DFT results

We ran r2SCAN+D3(BJ) on TiVSn$_2$S$_8$ [P2/m, monoclinic] ((001) in-plane biaxial strain of +2%) and found that its average DOS within approximately ±0.4 eV of the Fermi level is 0.280 states/eV per atom, its spin polarization near E$_F$ is 58.69 %, its maximum atom-resolved spin moment is 1.146 μB, its energy relative to the unstrained structure is 4.185 meV/atom and its mean in-plane stress (negative in compression) is 1.645 GPa. When Fe3Al [Fm-3m] is calculated with TM, the average DOS within approximately ±0.2 eV of the Fermi level is 0.875 states/eV per atom, the average electron speed at the Fermi level is 2.578 10⁵ m/s, the spin polarization near E$_F$ is -50.34 % and the maximum atom-resolved spin moment is 2.339 μB. In experiments on it, the ordered moment is 1.5 μB (for Fe). When TiCr$_2$NbO$_8$ [C222, orthorhombic] is calculated with DFT (r2SCAN), the volume is 11.4 Å3/atom. We ran hybrid DFT (HSE06) on AgAl$_3$ [P6$_3$/mmc, hexagonal] (same cell size and shape as RuAl$_3$) and found that its computed bandgap is 0.00 eV. When Cr$_8$Co$_6$PdPt [P2/m, monoclinic] is calculated with DFT (PBEsol), the net magnetization is 1.55 μ_B/atom. We ran DFT (PBEsol) on Sr3Zn2Sn2 [Immm] and found that its average DOS within approximately ±0.2 eV of the Fermi level is 0.458 states/eV per atom. When URuSb2 [P4/nmm] is calculated with PET-OMat-S (machine-learned potential), the volume is 22.0 Å3/atom. We ran SevenNet-0 (machine-learned potential) on Mn3Ir [P63/mmc] and found that its volume is 11.8 Å3/atom. When COS [R3m] is calculated with DFT (LDA), the computed bandgap is 4.22 eV. We ran vdW-DF-cx on Pt$_4$NiCu$_5$ [P4/mmm, tetragonal] ((001) in-plane biaxial strain of +2%) and found that its net magnetization is 0.04 μ_B/atom. When PtCu [C2] (-3.6% biaxial strain in the (100) plane) is calculated with DFT (PBEsol) (remark: doubtful: the average over energy may be far from the value at the Fermi level itself, and can even change the other way), the average DOS within approximately ±0.2 eV of the Fermi level is 0.652 states/eV per atom. When Sr$_2$MnN$_2$O$_8$ [C2/m, monoclinic] is calculated with DFT (PBEsol), the E$_{form}$ is -1.32 eV atom⁻¹. We ran DFT (r2SCAN) on Al<sub>9</sub>Mn<sub>3</sub>Y [No. 12] and found that its average DOS within approximately ±0.4 eV of the Fermi level is 0.500 states/eV per atom. We ran DFT (r2SCAN) on MnGe$_2$SeTe$_2$ [I4/mmm, tetragonal] (remark: not the ground state) and found that its computed bandgap is 0.00 eV. We ran HSE06+BSE on SnSeO$_5$ [C2/c, monoclinic] (under 6 GPa) and found that its spectral reflectance at 589 nm is 10.20 % and its optical constant n at 589 nm is 1.939. We ran DD-r2SCANH on C$_8$H$_6$BrN$_3$O$_2$ [P$\bar{1}$, triclinic] and found that its computed min. direct gap is 5.533 eV. We ran DFT (PBEsol) on Ru$_2$Ir$_3$Co [Amm2, orthorhombic] (-1% uniaxial deformation along [100]) and found that its computed bandgap is 0.00 eV. We ran rSCAN on CdSnP$_2$ [P$\bar{4}$m2, tetragonal] and found that its volume is 25.4 Å3/atom. When RuFeO$_3$ [R3c, rhombohedral] is calculated with DFT (PBEsol), the volume is 9.7 Å3/atom. When Y$_3$Li$_4$Ge$_4$ [Immm, orthorhombic] is calculated with r2SCAN+rVV10 (remark: doubtful: it includes the strain energy of another functional's geometry), the E$_{form}$ is -0.77 eV atom⁻¹. We ran HSE06+D3(BJ) on C$_4$H$_5$N$_3$O$_2$ [P1, triclinic] (under 4.5 GPa) and found that its computed min. direct gap is 3.173 eV. When Cu2GeSb2 [I-42d] is calculated with hybrid DFT (HSE06), the computed bandgap is 0.00 eV. When Mo$_4$AlSn [I422, tetragonal] is calculated with r2SCAN+SOC, the E$_{form}$ is 0.30 eV atom⁻¹. When ScNbMnFe [P4$_2$/mmc, tetragonal] (+4.5% (001) biaxial strain, out-of-plane dimension fixed) is calculated with LDA (VWN), the average DOS within approximately ±0.2 eV of the Fermi level is 1.050 states/eV per atom, the spin polarization near E$_F$ is -44.49 % and the maximum atom-resolved spin moment is 0.489 μB. We ran rVV10 on C$_{30}$H$_{32}$N$_2$O$_2$ [P$\bar{1}$, triclinic] (under 1 GPa) and found that its volume is 8.0 Å3/atom. As measured, C30H32N2O2 (P-1) at ambient pressure has a volume of 9.14 Å³/atom (293 K, diffraction). When C16H22Br6F2N2Sn [P-1] is calculated with HSE06+D3(BJ) (remark: doubtful: the cell isn't fully relaxed), the volume is 12.3 Å3/atom. Measurements on it find a volume of 12.91 Å³/atom (296 K, diffraction). When Ru$_8$Ga [I4/mmm, tetragonal] (same cell size and shape as Cu$_8$Ga) is calculated with HSEsol, the computed bandgap is 0.00 eV. When Nb3AlN2 [P63/mmc] (-1% biaxial strain in the (0001) plane) is calculated with DFT (r2SCAN), the strain perpendicular to the (0001) plane is 0.942 %. When PdNb2S6 [C2/m] (at 2 GPa) is calculated with r2SCAN+rVV10, the average DOS within approximately ±0.2 eV of the Fermi level is 0.145 states/eV per atom. When Pb$_3$HgZn$_3$S$_7$ [R3m, rhombohedral] is calculated with DFT (LDA), the reciprocal of the direction-averaged inverse hole effective mass is 0.479 m0. We ran DFT (r2SCAN) on NiWO4 [P2/c] and found that its volume is 10.6 Å3/atom. Measurements on NiWO4 (P2/c) find a volume of 10.65 Å³/atom (diffraction). We ran PET-MAD-S 1.6+D3(BJ) (machine-learned potential) on In$_2$Ga$_3$Al$_3$As$_8$ [P3m1, trigonal] (P3m1 ordered phase, 20% dissimilar pairs) and found that its E$_{form}$ is -0.45 eV atom⁻¹.